VTi3C2As2 in P3m1; PET-OMAD-S (machine-learned potential); E_form -0.92 eV per atom
Ru2GeO in R3m; r²SCAN (remark: without LO-TO splitting); top zone-centre optical mode 589 cm⁻¹
GaCoOsHf in F-43m; AM05; theoretical E_g 0.00 eV
VRh3 in Pm-3m, +2.4% uniaxial strain along [001]; LDA; theoretical E_g 0.00 eV
Pb4Cr in Im-3m; AM05 (remark: not the ground state); magnetic moment 0.67 Bohr magnetons per atom
SrBaPH in P63mc; GGA-PBEsol; electron effective mass m* 1.60 m_e
Ir2Ti2Ca in I4/mmm, at 2.5 GPa; HSE; lowest Γ-point phonon frequency excluding acoustic modes (imaginary reported as negative) 113.1 cm⁻¹
wurtzite BeO in P63mc, at 4 GPa; PBEsol+D3; V/N 6.8 Å³ per atom [experiment: BeO (P63mc) at ambient pressure: volume = 6.90 Å³/atom (diffraction)]
Co2WGeSi2 in P4mm; r²SCAN; lowest Γ-point phonon frequency excluding acoustic modes (imaginary reported as negative) 83.48 cm⁻¹
SnCaF6 in Fm-3m; PBEsol+D3(BJ)-ATM; E_form -3.08 eV per atom
NbTaCs2O6 in R3m; GGA-PBEsol (remark: doubtful); hole effective mass (harmonic mean over directions) 2.242 m_e
CdSn2O2Cl2 in C2/m; r²SCAN+rVV10; E_form -1.39 eV per atom
Au5Nb in Cmmm, -0.8% uniaxial strain along [001]; r²SCAN; near-Fermi-level density of states (DOS, window half-width ≈ 0.2 eV) 0.783 states/eV per atom; strain energy per atom 0.050 meV/atom; uniaxial normal stress (compression negative) -0.326 GPa
Zn4CuY in R3m; GGA-PBEsol; near-Fermi-level density of states (DOS, window half-width ≈ 0.2 eV) 0.491 states/eV per atom
NaGaSiO4 in I-4; HSE (remark: doubtful: it includes the strain energy of another functional's geometry); E_form -2.43 eV per atom
C54 TiSi2 in Fddd, +2.4% uniaxial strain along [100]; r²SCAN; lowest Γ-point phonon frequency excluding acoustic modes (imaginary reported as negative) 183.0 cm⁻¹
CuBaSi in P-6m2; PET-OMat-S (machine-learned potential); E_form -0.24 eV per atom
CsNO2 in C2; LDA; electron effective mass m* 3.11 m_e
TiS in P63/mmc, -2.4% biaxial strain in the (10-10) plane, other dimensions held; r²SCAN+rVV10 (remark: doubtful: the average over energy may be far from the value at the Fermi level itself, and can even change the other way); near-Fermi-level density of states (DOS, window half-width ≈ 0.2 eV) 0.571 states/eV per atom
NiCu3 in Fm-3m, on the lattice of Cu3Al; OFR2; near-Fermi-level density of states (DOS, window half-width ≈ 0.2 eV) 0.449 states/eV per atom; Fermi-surface average of v_F 5.492 10⁵ m/s; highest spin magnetic moment among all atomic sites 0.000 Bohr magnetons
Ga2Al2N3P in Cmm2; mBEEF; E_form -0.74 eV per atom
anti-ReO3 Cu3N, +3% uniaxial strain along [111]; r²SCAN; lowest Γ-point phonon frequency excluding acoustic modes (imaginary reported as negative) 82.82 cm⁻¹
MoZrTiSi6 in P2; MACE-MPA-0 (machine-learned potential); G_VRH 114.5 GPa; E_Hill 285.6 GPa; Voigt-Reuss-Hill Poisson ratio ν_VRH 0.247; speed of sound (longitudinal, polycrystalline) 8.194 km/s; transverse wave speed c_T in a polycrystalline solid 4.747 km/s; Debye temperature (elastic) 641.0 K
LiTiPdGa in F-43m; PET-OMAD-S+D3(BJ) (machine-learned potential); bulk modulus 135 GPa
Cu2BaGeSe4 in I222, -1.5% biaxial strain in the (001) plane; GGA-PBEsol (remark: without LO-TO splitting); top zone-centre optical mode 284 cm⁻¹
FeIrCu2 in P4mm; r²SCAN (remark: not the ground state); lowest Γ-point phonon frequency excluding acoustic modes (imaginary reported as negative) 110.8 cm⁻¹
YAg2CsCl6 in R-3; rVV10; V/N 32.7 Å³ per atom
Ti3Os in Immm; GGA-PBEsol; near-Fermi-level density of states (DOS, window half-width ≈ 0.2 eV) 1.089 states/eV per atom; Fermi-surface average of v_F 2.777 10⁵ m/s; G_VRH 85.95 GPa; E_Hill 220.6 GPa; Voigt-Reuss-Hill Poisson ratio ν_VRH 0.283; speed of sound (longitudinal, polycrystalline) 5.603 km/s
Y2CoRu3P4 in C222, +2% biaxial strain in the (001) plane; vdW-DF3-opt2; theoretical E_g 0.00 eV
ZnSc2O4 in Fd-3m; rigid-ion Morse (force field) (remark: without LO-TO splitting); top zone-centre optical mode 742 cm⁻¹
CdGaSbS in R3m; mBJ; theoretical E_g 1.19 eV
Sr4BeCdP2As2 in Pm; r²SCAN; E_form -1.02 eV per atom